| Formula | Symmetry | System | experiment | Method | Remark | Result |
|---|---|---|---|---|---|---|
| Sc3MoN4 | No. 13 | - | - | DFT (LDA) | - | density of states within about 0.4 eV of the Fermi level 0.207 states/eV per atom |
| Ti4ZrFe5 | No. 123 | - | - | DFT (LDA) | without LO-TO splitting | top optical phonon 389 cm-1 |
| CuCo5 | No. 12 | - | - | SevenNet-l3i5 (machine-learned potential) | - | volume 11.0 Å³/atom |
| Ba2OTe | No. 129 | - | band gap 2.93 eV (single crystal, optical absorption edge) | DFT (LDA) | - | theoretical smallest direct gap 1.554 eV |
| Y2CoNi3Si4 | No. 115 | biaxially strained by +1% in the (100) plane | - | DFT-PBEsol | - | lattice constant c 9.597 Å; density 6.000 g/cm³; mean distance to the nearest neighbour 2.433 Å; shortest distance from Y to its first shell of neighbours 2.983 Å; longest distance from Y to its first shell of neighbours 3.120 Å; strain normal to the (100) plane -0.701 % |
| CO2 | No. 225 | - | - | WC | doubtful: it includes the strain energy of another functional's geometry | energy relative to the Cc structure 3105 meV/atom |
| ScCr2B6 | P6/mmm | - | - | hybrid DFT (HSE06) | - | volume 8.5 Å³/atom |
| ScCuPb | No. 186 | - | - | PET-OMat-S (machine-learned potential) | - | volume 20.3 Å³/atom |
| orthorhombic inverse perovskite Ca3SiO | No. 62 | biaxially strained by -0.5% in the (010) plane | unstrained Ca3SiO (Pnma): volume 20.98 Å³/atom (diffraction) | DFT-PBEsol | - | volume 20.2 Å³/atom |
| Ag3VSSe3 | No. 160 | - | - | DFT (r2SCAN) | - | elastic Debye temperature 146.6 K |
| HfPtSSe3 | Pm | - | - | RS-DDH | - | theoretical band gap 0.82 eV |
| Sb2Ga2SSe5 | No. 8 | uniaxial strain ∥ [001]: +1.5%, transverse dimensions constant | - | HSE06+D3 | - | theoretical smallest direct gap 1.179 eV; energy relative to the unstrained cell 0.977 meV/atom; uniaxial stress, positive in tension 0.942 GPa |
| Hf3TiC2S2 | P-6m2 | - | - | PET-MAD-S 1.6 (machine-learned potential) | - | bulk modulus 162 GPa |
| Mn3AsCl2Br | No. 6 | - | - | hybrid DFT (HSE06) | - | largest spin moment on one atom 4.545 μB |
| NaZnF3 | No. 161 | - | - | DFT-PBEsol | - | density 4.006 g/cm³; mean distance to the nearest neighbour 2.060 Å; lattice constant a 5.489 Å; lattice constant c 13.86 Å; mean distance from the Zn site to its 6 nearest neighbours 2.035 Å |
| BaPdSb | P63/mmc | - | - | r2SCAN+SOC | - | density of states within about 0.2 eV of the Fermi level 0.794 states/eV per atom |